Q: What does MACE-MPA-0 (machine-learned potential) give for B2 LuMg (No. 221)?
A: The atomic volume is 26 Å^3/atom.
Experimentally, it has a volume of 25.89 Å³/atom (diffraction).

Q: What does HSE06@PBE give for MoO₂Br₂ (No. 9) (+4.5% shear strain between [001] and [010])?
A: The calculated band gap is 2.3 eV.